Within DFT-LDA, Cu3Sb (Fm-3m) is found to have an electronic density of states near the Fermi level (within about 0.2 eV) of 0.317 states/eV per atom and a Fermi velocity averaged over the Fermi surface of 6.622 10⁵ m/s. Within DFT-LDA, Ti (Fm-3m) is found to have an electronic density of states near the Fermi level (within about 0.2 eV) of 1.672 states/eV per atom, a Fermi velocity averaged over the Fermi surface of 3.583 10⁵ m/s, an orientationally averaged unscreened plasma frequency of 6.100 eV and a product of resistivity and electron mean free path, averaged over directions of 5.154 10⁻¹⁶ Ω m². As measured, Ti (P63/mmc) has a plasma energy of 2.52 eV (Drude fit by eye to infrared optical constants). AgLi (P-6m2) was studied in GGA-PBEsol, where its electronic density of states near the Fermi level (within about 0.2 eV) equals 0.326 states/eV per atom, its Fermi velocity averaged over the Fermi surface equals 9.803 10⁵ m/s, its orientationally averaged unscreened plasma frequency equals 7.542 eV, its unscreened plasma energy in the basal plane equals 7.895 eV, its c-axis Drude plasma frequency equals 6.782 eV and its product of resistivity and electron mean free path, averaged over directions equals 9.184 10⁻¹⁶ Ω m². Within r2SCAN meta-GGA, ReW (Pm-3m) is found to have an electronic density of states near the Fermi level (within about 0.2 eV) of 0.809 states/eV per atom, an orientationally averaged unscreened plasma frequency of 8.755 eV and a product of resistivity and electron mean free path, averaged over directions of 5.112 10⁻¹⁶ Ω m². Within WC, InPd2Y (Fm-3m) is found to have an electronic density of states near the Fermi level (within about 0.2 eV) of 0.499 states/eV per atom and a Fermi velocity averaged over the Fermi surface of 6.655 10⁵ m/s. Within GGA-PBEsol, Os (P63/mmc) (-1.6% biaxial strain in the (0001) plane) is found to have an electronic density of states near the Fermi level (within about 0.2 eV) of 0.570 states/eV per atom, a Fermi velocity averaged over the Fermi surface of 8.329 10⁵ m/s, an orientationally averaged unscreened plasma frequency of 8.909 eV, an unscreened plasma energy in the basal plane of 8.490 eV, a c-axis Drude plasma frequency of 9.693 eV and a product of resistivity and electron mean free path, averaged over directions of 5.324 10⁻¹⁶ Ω m². Within DFT-LDA, TiAg (P-3m1) is found to have an electronic density of states near the Fermi level (within about 0.2 eV) of 0.847 states/eV per atom and a Fermi velocity averaged over the Fermi surface of 2.522 10⁵ m/s. Within GGA-PBE, hcp Hf (P63/mmc) (at 2 GPa) is found to have an electronic density of states near the Fermi level (within about 0.2 eV) of 0.775 states/eV per atom and a Fermi velocity averaged over the Fermi surface of 3.587 10⁵ m/s. Within GGA-PBE, rock-salt TaC (P = 16 GPa) is found to have an electronic density of states near the Fermi level (within about 0.2 eV) of 0.298 states/eV per atom, a Fermi velocity averaged over the Fermi surface of 9.960 10⁵ m/s, an orientationally averaged unscreened plasma frequency of 8.545 eV and a product of resistivity and electron mean free path, averaged over directions of 6.764 10⁻¹⁶ Ω m². Experiment gives TaC (Fm-3m) at ambient pressure a plasma energy of 7.9 eV (fit to optical phase data). Within GGA-PBEsol, Al2CaSi2 (P-3m1) is found to have an electronic density of states near the Fermi level (within about 0.2 eV) of 0.147 states/eV per atom, an orientationally averaged unscreened plasma frequency of 2.397 eV, a c-axis Drude plasma frequency of 1.867 eV, a product of resistivity and electron mean free path, averaged over directions of 48.92 10⁻¹⁶ Ω m², an ab-plane ρ × λ of 43.22 10⁻¹⁶ Ω m² and a c-axis resistivity–mean free path product of 66.47 10⁻¹⁶ Ω m². Within r2SCAN meta-GGA, GaNi2Zr (Fm-3m) (in the unit cell of TiNi2Ga) is found to have an electronic density of states near the Fermi level (within about 0.2 eV) of 0.712 states/eV per atom, a Fermi velocity averaged over the Fermi surface of 3.510 10⁵ m/s and a highest spin moment of any atom of 0.000 μ_B. Within PBE+SOC, HfZrCO (P4/mmm) is found to have an electronic density of states near the Fermi level (within about 0.2 eV) of 0.348 states/eV per atom and a Fermi velocity averaged over the Fermi surface of 7.628 10⁵ m/s. Within GGA-PBE, AlGaNP (Pmm2) (remark: doubtful) is found to have an electronic density of states near the Fermi level (within about 0.2 eV) of 0.034 states/eV per atom. TiW7 (Pm-3) was studied in GGA-PBE (remark: doubtful), where its electronic density of states near the Fermi level (within about 0.2 eV) equals 0.758 states/eV per atom. Pt (Fm-3m) was studied in AM05, where its electronic density of states near the Fermi level (within about 0.2 eV) equals 1.743 states/eV per atom, its Fermi velocity averaged over the Fermi surface equals 4.430 10⁵ m/s, its Voigt–Reuss–Hill shear modulus equals 69.10 GPa, its VRH Young's modulus equals 192.3 GPa, its elastic stiffness c11 equals 367.3 GPa and its elastic stiffness c12 equals 258.0 GPa. Measurements on it find a shear modulus of 59.7 GPa, a Young's modulus of 169 GPa (polycrystal, 293 K, annealed at 700 °C, dynamic), a C11 of 347 GPa (fcc) and a C12 of 251 GPa (cubic, single crystal, 298 K). Cu (Fm-3m) was studied in GGA-PBE, where its electronic density of states near the Fermi level (within about 0.2 eV) equals 0.308 states/eV per atom and its Fermi velocity averaged over the Fermi surface equals 10.75 10⁵ m/s. SnAg2 (R-3m) was studied in GGA-PBEsol, where its electronic density of states near the Fermi level (within about 0.2 eV) equals 0.289 states/eV per atom, its orientationally averaged unscreened plasma frequency equals 7.960 eV, its unscreened plasma energy in the basal plane equals 8.360 eV, its c-axis Drude plasma frequency equals 7.093 eV, its product of resistivity and electron mean free path, averaged over directions equals 9.800 10⁻¹⁶ Ω m² and its ab-plane ρ × λ equals 8.913 10⁻¹⁶ Ω m². perovskite AlTi3C was studied in DFT-LDA, where its electronic density of states near the Fermi level (within about 0.2 eV) equals 0.562 states/eV per atom. Within GGA-PBE, rock-salt TiC (Fm-3m) ((001) plane strained biaxially by +1.6%, remaining dimensions unchanged) is found to have an electronic density of states near the Fermi level (within about 0.2 eV) of 0.150 states/eV per atom and a Fermi velocity averaged over the Fermi surface of 5.687 10⁵ m/s. Within DFT-LDA, MgCNi3 (Pm-3m) (+2% biaxial strain in the (001) plane, other dimensions held) is found to have an electronic density of states near the Fermi level (within about 0.2 eV) of 0.884 states/eV per atom. D022 Al3Ti (I4/mmm) (-2% strain applied along the [110] axis) was studied in GGA-PBEsol, where its electronic density of states near the Fermi level (within about 0.2 eV) equals 0.410 states/eV per atom, its Fermi velocity averaged over the Fermi surface equals 4.811 10⁵ m/s, its orientationally averaged unscreened plasma frequency equals 4.349 eV, its product of resistivity and electron mean free path, averaged over directions equals 14.17 10⁻¹⁶ Ω m², its energy relative to the unstrained structure equals 5.606 meV per atom and its uniaxial stress (tension positive) equals -5.907 GPa. Within r2SCAN meta-GGA, MoTiN (I41md) is found to have an electronic density of states near the Fermi level (within about 0.2 eV) of 0.691 states/eV per atom, a Voigt–Reuss–Hill shear modulus of 101.8 GPa, a VRH Young's modulus of 265.7 GPa, an elastic stiffness c11 of 437.2 GPa, an elastic stiffness c12 of 202.6 GPa and an elastic stiffness c13 of 149.8 GPa. D022-Ga3Ti was studied in r2SCAN meta-GGA, where its electronic density of states near the Fermi level (within about 0.2 eV) equals 0.332 states/eV per atom, its Fermi velocity averaged over the Fermi surface equals 6.022 10⁵ m/s, its orientationally averaged unscreened plasma frequency equals 4.828 eV, its unscreened plasma energy in the basal plane equals 4.993 eV, its c-axis Drude plasma frequency equals 4.481 eV and its product of resistivity and electron mean free path, averaged over directions equals 14.39 10⁻¹⁶ Ω m². Al5Cu (P4/mmm) was studied in r2SCAN meta-GGA, where its electronic density of states near the Fermi level (within about 0.2 eV) equals 0.377 states/eV per atom.